Computed values

Crystal  Symmetry  System  measured  Theory  Average volume per atom [Å3/atom]
NiAl₈W₇O₃₂  C2  -  -  r2SCAN+U  10.0
Pb₁₆CuZr₁₂Ti₃O₄₈  P1  -  -  r²SCAN  14.0
Rb4LaBi(IO3)10  C2  -  -  r2SCANh  17.5
NaAgGa2O4  I-4  -  -  r²SCAN  13.2
Co5Al6  P-3m1  -  -  r²SCAN  12.2
Pt₃VC₃₂S₁₆F₄₈  P1̄  -  -  r2SCAN+D4  14.4
scandium fluoride  Pm3̄m  -  volume 16.15 Å³/atom (300 K, diffraction)  r2SCAN+rVV10  16.3
ThMgPb  I4/mmm  -  -  r²SCAN  28.0
Pt13B2  P-1  -  -  LDA  14.6
CaEu2Zn  P4/mmm  -  -  r2SCAN+rVV10  33.4
Zr₃AgN  Cmcm  -  -  r²SCAN  17.7
Tm₂GeTe  R3̄m  -  -  r²SCAN  26.4
CaTiGeO5  C2/c  -  -  HSE  12.1
CaCu  P2₁/m  -  -  r²SCAN  23.6
barylite-1O (BaBe₂Si₂O₇)  -  -  volume 11.17 Å³/atom (diffraction)  r2SCAN0  11.0
NaCaBr₃  R3̄  -  -  r2SCAN+rVV10  30.5
FeIr₂  Immm  -  -  r²SCAN  13.6
Fe₂IrGa  F4̄3m  -  -  r2SCAN+rVV10  12.8
Pd₂Te  Pnma  -  -  r²SCAN  19.1
Au5Sn4  C2/m  no spin  -  r2SCAN+rVV10  22.0
Mn₂Pt₅Zn  Pbam  -  -  r²SCAN  14.7
SrMg₉Cu₃  C2/m  -  -  r²SCAN  20.7
MnSn₂O₆  P4₂/mnm  -  -  r²SCAN  11.1
titanium(IV) carbonate  P2₁/c  spin-paired calculation  -  r²SCAN  11.1